Calculated properties

[r2SCAN] Sr3WO6(21-34) surface in R-3, No. 148: surface formation energy = 0.85 J m-2
[r2SCAN] Pm15YSe8O48 in P1, No. 1 (remark: 4f moments left out): net spin moment = 0.00 μB per atom
[r²SCAN+rVV10] CdGaSbS in Pca21, No. 29: incompressibility = 56 GPa
[r2SCAN] FeGe in Pnma, No. 62: calculated band gap E_g = 0.00 eV [experiment: FeGe (hexagonal kagome (CoSn type), P6/mmm): band gap 0 eV (metallic, no gap)]
[r²SCAN+U] Cs4MnF6 in R-3c, No. 167: incompressibility = 26 GPa
[r2SCAN] DyMnOs(001) surface in Imma, No. 74: surface formation energy = 1.79 J m-2
[r2SCAN] Hf6Co7Ga16 in Fm-3m, No. 225: net spin moment = 0.15 μB per atom
[r2SCAN] CrCu3Si8P12 in P1: G-modulus = 56 GPa, modulus of elasticity = 142 GPa
[r2SCAN] PtCu3 in Pm-3m, (110) surface: work function Φ = 4.71 eV
[an estimate of Ce³⁺'s light (PBEsol ΔSCF and a learned potential's force constants)] TlSrVO4 in P212121, No. 19: estimated Stokes shift for trivalent cerium = 0.76 eV, predicted full width at half maximum of each of the two Ce³⁺ emission sub-bands at 300 K = 362 meV
[r2SCAN] Sr4Bi6O19 in I23, No. 197, Mg interstitial defect (Mg_i): Mg-induced change in net cell magnetic moment (one atom added) = 0.00 Bohr magnetons
[r2SCAN] LiAu3Ga in P21/m, No. 11, NM calculation: enthalpy of formation = -0.34 eV atom⁻¹
[r²SCAN+U] Ca12Fe3Al4Zr8SbSi4O48 in C2, No. 5 (remark: the magnetic order is undecided): net spin moment = 0.00 μB per atom
[r2SCAN] GaSiTe in R-3m, No. 166, neutral Te vacancy (V_Te): change in net spin moment caused by a single vacancy = 0.00 Bohr magnetons
[r2SCAN] Ho2WO6 in P2/c, No. 13: enthalpy of formation = -3.36 eV atom⁻¹
[a fit to the RPA's screening (on r²SCAN's bands)] MgGeAs2 in I-42d, No. 122: range-separation parameter = 1.15 Å⁻¹